DFT results

At the r²SCAN level, Al3NAs2 (I-4m2, #119) (P = 16 GPa) (remark: without LO-TO splitting) shows a top zone-centre optical mode of 629 cm⁻¹.

At the r²SCAN level, Mg2SSe (R-3m, #166) (remark: without LO-TO splitting) shows a top zone-centre optical mode of 351 cm⁻¹.

At the MEAM (force field) level, L12 titanium trialuminide (Pm-3m, #221) (uniaxial [110] strain of +1%, laterally clamped) (remark: without LO-TO splitting) shows a top zone-centre optical mode of 369 cm⁻¹.

According to HSE06, Sc3Bi2Se (Immm, #71) (in the unit cell of Sc3Sb2Se) (remark: without LO-TO splitting) has a top zone-centre optical mode of 248 cm⁻¹.

According to r²SCAN, anhydrite II (anhydrous calcium sulfate) (+1.6% [100] uniaxial strain) (remark: without LO-TO splitting) has a top zone-centre optical mode of 1146 cm⁻¹. Measurements on unstrained CaSO4 (Cmcm) find a highest zone-centre phonon of 1160 cm⁻¹ (Raman).

At the PBEsol level, Ni3Ge (P6_3/mmc, #194) (+2.4% [1-100] uniaxial strain) (remark: without LO-TO splitting) shows a top zone-centre optical mode of 307 cm⁻¹.

According to EAM (force field), NiFe5 (P2/m, #10) (remark: without LO-TO splitting) has a top zone-centre optical mode of 281 cm⁻¹.

According to MACE-MPA-0 (machine-learned potential), Mg3TaN3 (Cmcm) (remark: without LO-TO splitting) has a top zone-centre optical mode of 786 cm⁻¹.

According to PBEsol, YLuHgO2 (I4mm, #107) (remark: without LO-TO splitting) has a top zone-centre optical mode of 516 cm⁻¹.

At the LDA level, SiGe (P63mc) (-0.5% biaxial strain in the (10-10) plane) (remark: without LO-TO splitting) shows a top zone-centre optical mode of 419 cm⁻¹. When Si0.5Ge0.5 (diamond-type random alloy, Fd-3m) is measured, the highest zone-centre phonon is 490 cm⁻¹ (film, 300 K, Raman scattering).

At the r²SCAN level, Al2B3As3Sb2 (Imm2, #44) (P = 8 GPa) (remark: without LO-TO splitting) shows a top zone-centre optical mode of 649 cm⁻¹.

According to r²SCAN, Cd4SnS5 (I4/mmm, #139) (remark: without LO-TO splitting) has a top zone-centre optical mode of 268 cm⁻¹.